Simulation summary

crystal	space group	system	method	remark	result	measured
SnGeSi2O8	Cmmm, No. 65	P = 5 GPa	MACE-MPA-0 (machine-learned potential)	-	volume 9.3 Å³/atom	-
TaNbN2	P3m1, No. 156	-	SevenNet-0 (machine-learned potential)	-	shear modulus (Hill average) 48.26 GPa; Young's modulus (Hill average) 134.4 GPa; elastic constant C11 262.2 GPa; elastic constant C12 155.8 GPa; elastic constant C13 163.0 GPa; elastic constant C33 456.8 GPa	-
Hf3S4Se2	P-3m1	+1.5% biaxial strain in the (0001) plane	SevenNet-0+D3(BJ) (machine-learned potential)	-	volume 22.6 Å³/atom	-
Ta2RuN3	P-6, No. 174	-	MACE-MPA-0 (machine-learned potential)	without LO-TO splitting	highest zone-center phonon 553 cm-1	-
baddeleyite-type TaNO	-	+0.8% (010) biaxial strain	DFT-LDA	-	volume 10.5 Å³/atom	unstrained TaNO (P21/c): volume = 10.76 Å³/atom (diffraction)
CoZnO2	Cm	-3% biaxial strain in the (001) plane	MACE-MPA-0 (machine-learned potential)	-	energy relative to the unstrained cell 12.27 meV/atom; mean in-plane stress, positive in tension -5.332 GPa	-
VReSe4	-	two-dimensional crystal, with the lattice vectors of VReS4	GGA-PBE	-	electron affinity 3.96 eV	-
HfPbGeSiO8	P-1, No. 2	-	GGA-PBE	-	hole mass (harmonic mean over directions) 1.707 m_e	-
AuAgCd2	Fm-3m, No. 225	-	GGA-PBE	-	density of states within about 0.2 eV of the Fermi level 0.257 states/eV per atom; mean Fermi velocity 14.35 10⁵ m/s; Drude plasma energy (mean over directions) 8.486 eV; resistivity times mean free path, ρλ (mean over directions) 9.819 10⁻¹⁶ Ω m²	-
VTaC2	R-3m, No. 166	+3% (10-10) biaxial strain	PW91	-	calculated band gap 0.00 eV	-
RbLiF2	C2/c, No. 15	+1% strain applied along the [100] axis	GGA-PBEsol	-	calculated smallest direct gap 6.362 eV	-
wurtzite CuCl	P63mc	-	revPBE	-	volume 21.7 Å³/atom	volume = 21.25 Å³/atom (diffraction)
rock-salt HfC	Fm-3m	+0.5% biaxial strain in the (110) plane	optB88-vdW	-	volume 12.7 Å³/atom	-
CdIn2Se2Te2	Aem2, No. 39	-	MACE-MPA-0 (machine-learned potential)	-	transverse speed of sound in a polycrystal 1.558 km/s; elastic Debye temperature 159.5 K	-
B2 MgAg	-	-	PET-MAD-S 1.6 (machine-learned potential)	-	longitudinal speed of sound in a polycrystal 4.117 km/s; transverse speed of sound in a polycrystal 2.168 km/s; elastic Debye temperature 275.6 K	-
TaNbCN	R3m, No. 160	-	GGA-PBE	doubtful: it includes the strain energy of another functional's geometry	formation energy -0.94 eV/atom	-
alpha-NaS	-	-	DFT-LDA	doubtful; without LO-TO splitting	highest zone-center phonon 469 cm-1	NaS (P63/mmc): highest zone-centre phonon = 450 cm⁻¹ (powder, Raman)
BaSe3	P-421m, No. 113	+0.75% (001) biaxial strain	vdW-DF-cx	-	calculated smallest direct gap 1.070 eV	unstrained BaSe3 (P-421m): smallest direct gap = 1.7 eV (powder, optical absorption edge)
cubic perovskite RbMnF3	Pm-3m, No. 221	with the lattice vectors of RbVF3	GGA-PBEsol	-	largest spin moment on one atom 4.048 μB	-
Ca3SnO	Pm-3m	on the lattice of Sr3SnO	GGA-PBEsol	-	shear modulus (Hill average) 29.32 GPa; Young's modulus (Hill average) 62.08 GPa; elastic constant C11 50.97 GPa; elastic constant C12 9.69 GPa; elastic constant C44 37.09 GPa	-
In2Al3NAs4	R3m, No. 160	-	GFN1-xTB (tight binding)	without LO-TO splitting	highest zone-center phonon 533 cm-1	-
CoFe3B4	Pm, No. 6	-3.6% (010) biaxial strain	LDA (VWN)	-	density of states within about 0.2 eV of the Fermi level 0.823 states/eV per atom; spin polarisation near the Fermi level -71.19 %; largest spin moment on one atom 0.965 μB	-
CsRbMnHgF6	I-4m2, No. 119	-	MACE-MPA-0+D3(BJ) (machine-learned potential)	-	volume 17.9 Å³/atom	-
Pd2GeSi	P21/m, No. 11	under +1.5% shear between [001] and [100]	MACE-MPA-0 (machine-learned potential)	-	energy relative to the unstrained cell 0.850 meV/atom; shear stress 1.168 GPa	-